First-principles data

As measured, CsVO3 (Pbcm) has an optical gap of 3.4 eV (absorption edge, approximate). We ran r²SCANh on caesium metavanadate [Pbcm] (on the r2SCAN structure) and found that its calculated band gap is 4.37 eV.

Experimentally, HfRu (Pm-3m) has a formation enthalpy of -183.6 kJ/mol (calorimetry). When B2 HfRu [Pm-3m] is calculated with HSEsol, the formation energy is -1.01 eV/atom.

Experiment gives Tl3VS4 (I-43m) a band gap of 1.76 eV (cubic, photoconductivity). When thallium vanadium sulfide [I4̄3m] (on the r2SCAN+rVV10 structure) is calculated with G0W0@PBE, the calculated band gap is 2.93 eV.

Experimentally, SrMn2As2 (P-3m1) has an ordered moment of 3.6 μB (trigonal CaAl2Si2-type, for Mn, neutron diffraction). We ran vdW-DF3-opt2 on SrMn₂As₂ [P3̄m1] and found that its spin moment of Mn is 3.42 μB.

We ran r²SCAN-L on uranium trialuminide [Pm3̄m] (remark: in its own antiferromagnetic order) and found that its net magnetic moment is 0.00 μB/atom.

Experiment gives CuMnO2 (C2/m) a volume of 11.38 Å³/atom (diffraction). When monoclinic CuMnO₂ is calculated with DFT-r2SCAN, the volume is 11.5 Å³/atom.

We ran rev-vdW-DF2 on monoclinic trisodium hexafluoroaluminate and found that its calculated band gap is 6.85 eV.

We ran DFT-PBE on UB4 [P4/mbm] and found that its spin moment of U is 0.94 μB.